First-principles data

PBEsol predicts that rhombohedral AgNa4KSb2 [R-3m] has a CBM effective mass of 0.50 m₀. PBE+D3 predicts that hexagonal Al2NP [P-6m2] has a calculated VBM–CBM gap of 0.00 eV. PBEsol gives CuAu-ordered GaP0.5As0.5 (-1% biaxial strain in the (001) plane) a lattice parameter a of 3.883 angstrom, a length of lattice vector c of 5.595 angstrom, a density of 4.829 g/cm³, a nearest-neighbor distance averaged over all atoms of 2.378 angstrom, a minimum distance from As to its nearest neighbors of 2.423 angstrom and a longest As bond length in the first coordination shell of 2.423 angstrom. PBEsol predicts that orthorhombic lithium metagermanate [Cmc21] (-2.4% biaxial strain in the (001) plane) has an average volume per atom of 10.3 Å^3/atom. As measured, unstrained Li2GeO3 (Cmc21) has a volume of 10.66 Å³/atom (diffraction). SevenNet-l3i5 (machine-learned potential) predicts that Pb2YNbO6 [Fm-3m] has a formation energy per atom of -2.18 eV atom⁻¹. PBE+D3(BJ) gives BiSbSeTe2 [P21/m] (-2.4% uniaxial strain along [100]) a lattice parameter a of 7.180 angstrom, a lattice parameter b of 4.271 angstrom, a length of lattice vector c of 10.19 angstrom, a density of 7.238 g/cm³, a nearest-neighbor distance averaged over all atoms of 2.979 angstrom and a minimum distance from Te to its nearest neighbors of 2.937 angstrom. HSE06 gives orthorhombic Ti2SrPbO6 [Amm2] a calculated direct gap E_g,dir of 3.750 eV. PBE predicts that orthorhombic AuPdCoFe [Pmmm] has a net magnetization of 1.30 μB/atom. PET-OMAD-S (machine-learned potential) predicts that In6AlN7 [I-4m2] has an average volume per atom of 14.7 Å^3/atom. SCAN predicts that rhombohedral potassium metaniobate [R3m] (-1% biaxial strain in the (0001) plane) has an energy relative to the unstrained structure of 2.635 meV per atom and a mean biaxial stress (tension positive) of -3.032 GPa. BLYP gives tetragonal NbHfRu4Si4 [P4/mmm] a formation energy per atom of -0.39 eV atom⁻¹. PBE gives B31 nickel monosilicide (+2% biaxial strain in the (001) plane) a longest Ni bond length in the first coordination shell of 2.740 angstrom and an out-of-plane strain ε_⊥ for the (001) orientation of -1.767 %. rev-vdW-DF2 gives Ge8S3Se3Te2 [Pm] a calculated direct gap E_g,dir of 0.373 eV. PBE gives LaAl2BiO6 [R32] (on the lattice of LaRu2BiO6) a calculated VBM–CBM gap of 2.10 eV. PBEsol predicts that La2PbHfO6 [R-3] has a calculated VBM–CBM gap of 2.34 eV. PBEsol predicts that monoclinic Sn2MgCd3O8 [Pm] (-1% biaxial strain in the (100) plane) has a longest Cd bond length in the first coordination shell of 2.471 angstrom and an out-of-plane strain ε_⊥ for the (100) orientation of 0.847 %. PET-OMat-S (machine-learned potential) gives orthorhombic Al4P2AsSb [Pmm2] (-1% biaxial strain in the (010) plane) an average volume per atom of 23.3 Å^3/atom. HSE06 gives hexagonal ordered InSe0.5S0.5 [P-6m2] (-1% uniaxial strain along [11-20]) a calculated VBM–CBM gap of 1.19 eV. PBEsol predicts that AlCr2B2 MAB phase (+1% biaxial strain in the (100) plane) has a calculated VBM–CBM gap of 0.00 eV. PBE predicts that orthorhombic SnTiS4 [Imma] (+1% uniaxial strain along [100]) has an average volume per atom of 22.6 Å^3/atom. PBE gives Mo [Im-3m] an average volume per atom of 15.9 Å^3/atom. In experiments on it, the volume is 15.57 Å³/atom (diffraction). PBE predicts that monoclinic SnZrPb2O6 [Cm] (remark: doubtful) has a CBM effective mass of 0.47 m₀. MS2 gives a 2D form of cadmium(II) selenide an electron affinity χ of 4.55 eV. SevenNet-0 (machine-learned potential) predicts that hexagonal GaInBi2O6 [P-6m2] has a C44 of 61.79 GPa, a Hill-averaged Poisson ratio of 0.374, a polycrystalline longitudinal sound velocity of 4.919 km s⁻¹, a transverse sound velocity v_t of the polycrystalline aggregate of 2.204 km s⁻¹ and a Debye temperature (elastic) of 301.5 K.